Calculated properties

We ran DFT (PBEsol) on Li₄AuCl₃ [Pm3̄m] (remark: without LO-TO splitting) and found that its ω_max(Γ) is 342 cm⁻¹. We ran DFT (PBEsol) on cubic ferrosoferric oxide (remark: doubtful; without LO-TO splitting) and found that its ω_max(Γ) is 625 cm⁻¹. Experimentally, it has a highest zone-centre phonon of 668 cm⁻¹ (inverse spinel, A1g Raman mode, Raman spectroscopy). When Cd₂Zn₃S₂Se₃ [R3m] (ε_biax = +2% in the (112̄0) plane) is calculated with DFT (PBEsol) (remark: without LO-TO splitting), the ω_max(Γ) is 310 cm⁻¹. When MgHgS₂ [I4̄2d] is calculated with DFT (PBEsol) (remark: without LO-TO splitting), the ω_max(Γ) is 352 cm⁻¹. We ran DFT (r2SCAN) on PdAuIn2 [Fm-3m] (on the lattice of PdNiIn2) (remark: without LO-TO splitting) and found that its ω_max(Γ) is 166 cm⁻¹. We ran r2SCAN+rVV10 on NiS (nickel monosulfide) [R3̄m] (remark: without LO-TO splitting) and found that its ω_max(Γ) is 343 cm⁻¹. Experiment gives NiS (R3m) a highest zone-centre phonon of 370 cm⁻¹ (Raman). We ran DFT (PBEsol) on Nb₄GaGeC₂ [P6̄m2] (remark: without LO-TO splitting) and found that its ω_max(Γ) is 643 cm⁻¹. When Ti3Ir2NiAl3 [P-62m] is calculated with optB88-vdW (remark: without LO-TO splitting), the ω_max(Γ) is 361 cm⁻¹. We ran DFT (LDA) on TaTe2H [R3m] (remark: without LO-TO splitting) and found that its ω_max(Γ) is 1022 cm⁻¹. We ran DFT (PBEsol) on HfFeNiSi₂ [I4̄m2] (remark: without LO-TO splitting) and found that its ω_max(Γ) is 528 cm⁻¹. When CdAsP [I2₁2₁2₁] is calculated with PET-OMAD-S (machine-learned potential) (remark: without LO-TO splitting), the ω_max(Γ) is 359 cm⁻¹. We ran rVV10 on TiZrTaSe₆ [P3m1] (ε_biax = -0.75% in the (0001) plane) (remark: without LO-TO splitting) and found that its ω_max(Γ) is 283 cm⁻¹. When PtIr₂Cu₃ [P6̄m2] ((0001) plane strained biaxially by +2.25%, remaining dimensions unchanged) is calculated with DFT (PBEsol) (remark: without LO-TO splitting), the ω_max(Γ) is 225 cm⁻¹. We ran PET-OMat-S (machine-learned potential) on Pd2AgB [R3m] (remark: without LO-TO splitting) and found that its ω_max(Γ) is 483 cm⁻¹. When LaInF₆ [Fm3̄m] (ε_biax = -1% in the (001) plane) is calculated with PET-MAD-S 1.6 (machine-learned potential) (remark: without LO-TO splitting), the ω_max(Γ) is 619 cm⁻¹. We ran DFT (PBEsol) on HgZn4Te5 [R3m] (-1.5% uniaxial strain along [1-100]) (remark: without LO-TO splitting) and found that its ω_max(Γ) is 196 cm⁻¹. We ran PET-OMat-S (machine-learned potential) on 211 MAX phase Zr₂AlC (remark: without LO-TO splitting) and found that its ω_max(Γ) is 567 cm⁻¹. We ran DFT (PBEsol) on In₂GaAs₂Sb [P3̄m1] (remark: without LO-TO splitting) and found that its ω_max(Γ) is 144 cm⁻¹. We ran hybrid DFT (HSE06) on HfAu [P4/nmm] (remark: without LO-TO splitting) and found that its ω_max(Γ) is 165 cm⁻¹. When Tl2SiSe3 [P-1] (-0.8% biaxial strain in the (001) plane) is calculated with DFT (PBEsol) (remark: without LO-TO splitting), the ω_max(Γ) is 445 cm⁻¹. When WSe₃ (tungsten triselenide) [Im3̄] ((001) plane strained biaxially by -3%, remaining dimensions unchanged) is calculated with DFT (PBEsol) (remark: without LO-TO splitting), the ω_max(Γ) is 298 cm⁻¹. We ran DFT (r2SCAN) on V₂Sn [I4/mmm] (remark: without LO-TO splitting) and found that its ω_max(Γ) is 266 cm⁻¹. We ran DFT (r2SCAN) on Na₄RaP₂ [R3̄m] (ε = -3% along [11̄00], all other strain components zero) (remark: without LO-TO splitting) and found that its ω_max(Γ) is 266 cm⁻¹. When loellingite iron diarsenide (pressurized to 8 GPa) is calculated with DFT (PBEsol) (remark: without LO-TO splitting), the ω_max(Γ) is 371 cm⁻¹.